Computed values

When unstrained Si (4-layer polytype, P63/mmc) is measured, the highest zone-centre phonon is 516 cm⁻¹ (powder, Raman at room temperature). Within spline MEAM (force field), hexagonal diamond silicon (P63/mmc, #194) ((0001) plane strained biaxially by +3.6%) (remark: without LO-TO splitting) is found to have a highest Γ-point phonon frequency of 482 cm⁻¹. Within PET-OMat-S (machine-learned potential), ordered PbTe0.5S0.5 (R-3m, #166) (ε_biax = +3% in the (0001) plane, all other strains zero) (remark: without LO-TO splitting) is found to have a highest Γ-point phonon frequency of 143 cm⁻¹.